Simulation summary

compound; symmetry; case; functional; remark; highest phonon wavenumber at q = 0 (without LO–TO splitting) [cm⁻¹]; measured
wurtz-stannite Cu₂MgS₄Si; -; (010) plane strained biaxially by -1.2%; r2SCAN; without LO-TO splitting; 523; -
Al3P2As; Imm2; -; PBEsol; without LO-TO splitting; 432; -
MnP-type GePt; Pnma, No. 62; under biaxial strain of +3% in the (001) plane, other dimensions fixed; PET-OMat-S (machine-learned potential); without LO-TO splitting; 220; -
ScTa2Al4; I4/mmm; -; SevenNet-0 (machine-learned potential); without LO-TO splitting; 327; -
AlGa₅P₄Sb₂; Pmm2, No. 25; under biaxial strain of +1.5% in the (001) plane, other dimensions fixed; PBEsol; without LO-TO splitting; 392; -
ClSbSe; C2/m, No. 12; under biaxial strain of +3% in the (100) plane, other dimensions fixed; HSE06+D3; without LO-TO splitting; 242; -
alpha-CdO₄S; -; -; PBEsol; without LO-TO splitting; 1090; -
ZnAl2O4 spinel; Fd-3m; -2.25% uniaxial strain along [110], other dimensions held; rigid-ion Morse (force field); without LO-TO splitting; 990; unstrained ZnAl2O4 (Fd-3m): highest zone-centre phonon 758 cm⁻¹ (single crystal, Raman)